DFT results

| Compound | Space group | Case | Theory | Remark | Volume per atom [Å3/atom] | expt. |
|---|---|---|---|---|---|---|
| Ba3PbTa2O9 | P-3m1 | - | MN15 | - | 15.6 | - |
| blue gold (AuIn2) | - | under biaxial strain of +1% in the (110) plane | DFT-LDA | - | 23.1 | unstrained AuIn2 (Fm-3m): volume = 22.91 Å³/atom (diffraction) |
| CdMg3O4 | R-3m | - | DFT-LDA | - | 10.1 | - |
| Ba2Ag5AsSe5S | Cm | - | SevenNet-0 (machine-learned potential) | - | 25.7 | - |
| Y3PTe2 | P-3m1 | - | PET-OMat-S (machine-learned potential) | - | 27.0 | - |
| Co3NiSi8 | Pm-3m | - | r²SCAN | - | 12.6 | - |
| NiSe2 | P-3m1 | - | r2SCAN+rVV10 | - | 18.1 | NiSe2 (Pa-3): volume = 17.65 Å³/atom (diffraction) |
| LiBaSrCuO4 | Pmmm | - | r²SCAN | - | 14.2 | - |
| Y2ZrC3 | C2/m | - | BEEF-vdW | - | 15.2 | - |
| Sc2FeCuCo4C2 | I4/mmm | at p = 2 GPa | AM05 | - | 10.8 | - |
| NbHf2SiC4 | P3m1 | - | r2SCAN+D3(BJ) | - | 13.9 | - |
| β-YAl3 | R-3m | - | r²SCAN | - | 19.4 | - |
| Lu2Si2O7 | Fd-3m | - | r²SCAN | - | 9.8 | Lu2Si2O7 (C2/m): volume = 12.51 Å³/atom (293 K, diffraction) |
| rock-salt GaN | Fm-3m | under biaxial strain of +1.5% in the (110) plane | PET-OMat-S (machine-learned potential) | - | 10.0 | unstrained GaN (P63mc): volume = 11.52 Å³/atom (diffraction) |
| Al5As4Sb | I-4 | - | GFN1-xTB (tight binding) | - | 22.3 | - |
| WVC2 | P-6 | - | r²SCAN | - | 10.6 | - |
| TiCuAl6 | P4/mmm | - | rMS-RPBEl | - | 15.5 | - |
| rhombohedral Ni3C | - | under biaxial strain of -1% in the (10-10) plane | SG4 | - | 9.4 | - |
| LiGeNO | Pmmn | - | GGA-PBEsol | - | 8.7 | - |
| CuAgAl2O4 | I-4 | - | BLYP | - | 12.7 | - |
| Sr2AuAl | R3m | - | GGA-PBEsol | - | 34.4 | - |
| FeCu5Pt2 | I4/mmm | - | MACE-MPA-0 (machine-learned potential) | not the ground state | 13.1 | - |
| TiAg3 | P6_3/mmc | under biaxial strain of -1% in the (0001) plane | r²SCAN | doubtful | 17.0 | - |
| Hf2SSeTe2 | Pm | - | rVV10 | - | 27.8 | - |